First-principles data

With WC, we obtain for Ti2CN (space group Pmm2) (+2.4% biaxial strain in the (100) plane) an electronic density of states near the Fermi level (within about 0.2 eV) of 0.774 states/eV per atom and a ⟨v$_F$⟩ of 2.129 10⁵ m/s.
Calculations on Ni$_3$PdSn$_4$ (space group Pm, No. 6) ((100)-plane biaxial strain: +3%, cell clamped out of plane) with DFT-LDA (remark: doubtful) yield a strain-induced change in total energy of 22.74 meV atom⁻¹.
Calculations on AgAsSr (space group P4$_2$/mmc, No. 131) with DFT (PBEsol) yield a volume of 30.9 Å3/atom. Experimentally, AgAsSr (P63/mmc) has a volume of 24.55 Å³/atom (diffraction).
Calculations on MgZnS2 (space group Cm) (-1.2% biaxial strain in the (001) plane) with HSE06@PBE yield a computed band gap of 3.97 eV.
Calculations on F$_3$La$_2$Lu$_2$N$_3$ (space group Pm, No. 6) with SevenNet-l3i5+D3(BJ) (machine-learned potential) yield a volume of 15.5 Å3/atom.
With SevenNet-0 (machine-learned potential), we obtain for AlScSi2O7 (space group C2) a softest optical mode frequency at q = 0 (negative if unstable) of 125.1 cm⁻¹.
Calculations on InNaO$_2$ (space group R$\bar{3}$m, No. 166) (+2.4% biaxial strain parallel to (0001)) with DFT (PBE) yield a volume of 13.4 Å3/atom.
Calculations on trigonal In2AlGaN4 (space group P3m1) (uniaxial strain ε = +1.6% along [11-20]) with DFT (PBE) yield a hole conductivity effective mass (directional harmonic mean) of 0.272 m_0.